Computed values

formula, space group, system, method, remark, result, observed
triclinic Y6As2Sb3Bi, P-1, "neutral V(Y) defect (next to 2 As, 1 Bi and 3 Sb), 36-atom supercell, referenced to the pure elements", r²SCAN+D3(BJ)+SOC, doubtful: it includes the strain energy of another functional's geometry, ΔEf 5.4 eV, -
monoclinic Ba4SbI5(100) slab, C2/m, slab thickness = 10.1 Å, vdW-DF-cx, doubtful: it includes the strain energy of another functional's geometry, specific surface energy 0.2 J/m2, -
MgCd2ZnO4, C2/m, "Cu substituting for Cd, 1 in 8", GGA-PBEsol, -, substitution energy 1.6 eV, -
Ta2WMoSe8, P1, "Sb substituting for Se (site 7 of 8), 1 in 16", rVV10, -, substitution energy 2.0 eV, -
monoclinic HfSSe, Cm, -, HSE06+D3, -, calculated energy gap 1.4 eV, -
orthorhombic Ag2NiAu, Cmmm, -, HSE, -, calculated energy gap 0.0 eV, -
monoclinic CdZn2SeTe2, Cm, "As(Te) defect (next to 2 Cd and 2 Zn), 1 out of 12", MACE-MPA-0 (machine-learned potential), -, substitution energy 0.8 eV, -
RbLiZnO2, C2/m, "S substituting for O (3-fold site), 12.5% S", HSE, -, a-axis length 10.92 Å; cell parameter along the b axis 3.494 Å; c-axis length 8.887 Å; average distance from the dopant site to its 3 nearest neighbors 2.415 Å; volume change per atom 9.953 %, -
triclinic In2NAs, P1, "neutral F(i) defect, 24-atom supercell, referenced to the pure elements", vdW-DF2, doubtful: it includes the strain energy of another functional's geometry, ΔEf -2.7 eV, -
Co6HfZr2Si6, I4/mmm, "Ni substituting for Co (site 2 of 2), 4.17% Ni", r²SCAN, -, electronic density of states near the Fermi level (within about 0.4 eV) 0.503 states/eV per atom, -
tetragonal HfTi2C2N, I4mm, -, r²SCAN, -, a-axis length 3.136 Å; c-axis length 13.15 Å, -
Ge4S2SeTe, R3m, -, GGA-PBEsol, -, ΔEf -0.2 eV/atom, -
t-lanthanum vanadate, -, "Pd(V) defect, 1 out of 6", DD-RSH-CAM, doubtful, calculated width of the largest electronic gap close to EF 3.873 eV, "undoped LaVO4 (monoclinic monazite, P21/c): band gap 3.4 eV (powder, 300 K, diffuse reflectance)"
tetragonal Au12CuIn3, P4/mmm, -, HSE, -, electronic density of states near the Fermi level (within about 0.4 eV) 0.268 states/eV per atom, -
cubic ZrAuZn2, F-43m, -, PET-OMat-S (machine-learned potential), -, lowest zone-center optical phonon frequency (negative if imaginary) 110.8 cm-1, -
orthorhombic Ba5Se4Te(100) slab, Immm, slab thickness = 9.4 Å, r²SCAN, -, specific surface energy 0.6 J/m2, -